| formula | space group | case | functional | a-axis length [angstrom] | unit cell dimension c [angstrom] | theoretical density [g/cm³] | ⟨dNN⟩ [angstrom] | shortest O–neighbor distance in the first coordination shell [angstrom] | first-shell O bond distance (max.) [angstrom] | measured |
|---|---|---|---|---|---|---|---|---|---|---|
| Cu2 O2 Sr1 | No. 141 | -1.6% uniaxial strain along [110] | r2SCAN meta-GGA | 5.433 | 9.828 | 5.650 | 1.958 | 1.833 | 1.833 | unstrained Cu2 O2 Sr1 (I41/amd): a = 5.48, c = 9.82 Å, density 5.54 g/cm³ (single crystal, X-ray density, X-ray diffraction) |